Calculated properties

orthorhombic gold(I) sulfide (Au2S) (space group #63) by r²SCAN -> gap slope with pressure -33.8 meV/GPa, calculated gap slope with log volume 2.10 eV, calculated least direct gap slope with log volume 1.82 eV, hydrostatic bulk modulus 62.3 GPa [measured: Au2S (cubic cuprite-type, Pn-3m): bulk modulus = 18.6 GPa (powder, 300 K, diamond-anvil cell synchrotron XRD)]
monoclinic Y2CaF8 (space group #12) by r²SCAN -> gap slope with pressure 25.9 meV/GPa, calculated gap slope with log volume -2.35 eV, calculated least direct gap slope with log volume -1.71 eV, hydrostatic bulk modulus 90.7 GPa
monoclinic bismuth indate (BiInO3) (space group #15) by r²SCAN -> gap slope with pressure -31.9 meV/GPa, calculated gap slope with log volume 2.64 eV, calculated least direct gap slope with log volume 2.77 eV, hydrostatic bulk modulus 82.5 GPa
cubic SnBi12O20 (space group #197) by r²SCAN -> gap slope with pressure -44.5 meV/GPa, calculated gap slope with log volume 2.69 eV, calculated least direct gap slope with log volume 1.59 eV, hydrostatic bulk modulus 60.5 GPa
Ca2ScVO6 (space group P21/c) by r²SCAN -> gap slope with pressure 7.3 meV/GPa, calculated gap slope with log volume -1.27 eV, calculated least direct gap slope with log volume -1.27 eV, hydrostatic bulk modulus 175 GPa
orthorhombic GaBiSr2O5 (space group #36) by r²SCAN -> gap slope with pressure 3.1 meV/GPa, calculated gap slope with log volume -0.24 eV, calculated least direct gap slope with log volume 0.17 eV, hydrostatic bulk modulus 76.9 GPa
KFeTeO6 (space group P312) by r2SCAN+U -> gap slope with pressure 37.0 meV/GPa, calculated gap slope with log volume -1.65 eV, calculated least direct gap slope with log volume -1.83 eV, log moment slope with log volume 0.31, hydrostatic bulk modulus 44.7 GPa
monoclinic SrGe2F6 (space group #15) by r²SCAN -> gap slope with pressure -40.8 meV/GPa, calculated gap slope with log volume 0.58 eV, calculated least direct gap slope with log volume 0.73 eV, hydrostatic bulk modulus 14.3 GPa
monoclinic BiAg3Y2Se6 (space group #12) by r²SCAN -> gap slope with pressure -13.4 meV/GPa, calculated gap slope with log volume 0.80 eV, calculated least direct gap slope with log volume -0.08 eV, hydrostatic bulk modulus 59.9 GPa
trigonal SnGe2Se3 (space group #156) by r2SCAN+rVV10 -> gap slope with pressure -14.0 meV/GPa, calculated gap slope with log volume 0.46 eV, calculated least direct gap slope with log volume 1.46 eV, hydrostatic bulk modulus 33.0 GPa
SrAlSbO5 (space group C2/c) by r²SCAN -> gap slope with pressure 75.4 meV/GPa, calculated gap slope with log volume -9.04 eV, calculated least direct gap slope with log volume -7.89 eV, hydrostatic bulk modulus 120 GPa
orthorhombic VCrMgO4 (space group #74) by r2SCAN+U -> gap slope with pressure -7.5 meV/GPa, calculated gap slope with log volume 1.37 eV, log moment slope with log volume 0.22, hydrostatic bulk modulus 182 GPa
monoclinic SnCu2F8 (space group #12) by r²SCAN -> gap slope with pressure -20.3 meV/GPa, calculated gap slope with log volume 1.08 eV, calculated least direct gap slope with log volume 1.44 eV, log moment slope with log volume -0.01, hydrostatic bulk modulus 53.2 GPa
cuspidine (Ca4Si2O7F2) by r²SCAN -> gap slope with pressure 49.1 meV/GPa, calculated gap slope with log volume -4.60 eV, calculated least direct gap slope with log volume -5.14 eV, hydrostatic bulk modulus 93.6 GPa
trigonal PbAs2O6 (space group #162) by r²SCAN -> gap slope with pressure 1.7 meV/GPa, calculated gap slope with log volume -0.20 eV, calculated least direct gap slope with log volume -0.17 eV, hydrostatic bulk modulus 122 GPa
monoclinic gallium(III) sulfide (Ga2S3) (space group #8) by r2SCAN+rVV10 -> gap slope with pressure 102 meV/GPa, calculated gap slope with log volume -2.66 eV, calculated least direct gap slope with log volume -2.73 eV, hydrostatic bulk modulus 26.0 GPa [measured: Ga2S3 (Cc): bulk modulus = 47 GPa (powder, high-pressure X-ray diffraction)]